First-principles data

| formula | symmetry | case | observed | functional | remark | result |
|---|---|---|---|---|---|---|
| CaGeF6 | Fm-3m | - | - | DFT-PBEsol | - | formation energy from the elements -3.1 eV per atom |
| Sr2Br3Cl | P-4m2 | - | - | DFT (LDA) | - | bulk elastic modulus 38 GPa |
| silver(I) nitrate | R-3c | - | - | DFT-HSE06 | - | calculated Eg 3.6 eV |
| copper germanium sulfide | Imm2 | [010] axis strained uniaxially by -1.5% | unstrained Cu2GeS3 (Cc): band gap 1.59 eV (exciton photoluminescence) | DFT-r2SCAN | - | calculated Eg 0.0 eV |
| RhPdZnIn | Cmm2 | - | - | optPBE-vdW | - | electronic density of states near the Fermi level (within about 0.4 eV) 0.339 states/eV per atom |
| V3Cu | Cmmm | P = 5 GPa | - | HSEsol | - | lowest zone-center optical phonon frequency (negative if imaginary) 88.72 1/cm |
| Ba3Zn2 | P-3m1 | - | - | DFT-PBEsol | - | cell volume per atom 38 Å³/atom |
| VCuPd2 | F222 | - | - | DFT-r2SCAN | - | density 9.881 g cm⁻³; nearest-neighbor distance averaged over all atoms 2.620 Å; Pd–neighbour distance averaged over the 12 closest atoms 2.692 Å; Cu–neighbour distance averaged over the 12 closest atoms 2.692 Å |
| Cd3In2GaBi3S3 | Cm | - | - | r2SCAN+D3(BJ)+SOC | - | electronic density of states near the Fermi level (within about 0.4 eV) 0.054 states/eV per atom |
| Sn4Pb | I4/m | - | - | PET-OMat-S (machine-learned potential) | - | cell volume per atom 29 Å³/atom |
| MgCuGa | I4mm | - | - | DFT-PBEsol | - | bulk elastic modulus 73 GPa |
| Si3Ge5 | Pmm2 | - | - | DFT-r2SCAN | - | lowest zone-center optical phonon frequency (negative if imaginary) 83.01 1/cm |
| NaBiHf2O6 | R3 | [11-20] axis strained uniaxially by +2% | - | DFT-PBEsol | - | low-frequency dielectric constant 33 |
| Ba2Ta2O7 | Imma | +2.4% [001]/[010] shear strain | - | DFT-r2SCAN | without LO-TO splitting | highest optical phonon frequency at Γ 857 1/cm |
| Ca4Po3Te | Pm-3m | - | - | DFT-PBEsol | doubtful | low-frequency dielectric constant 14 |
| Hg3MgSSe3 | Pm | - | - | DFT-HSE06 | - | calculated Eg 0.7 eV |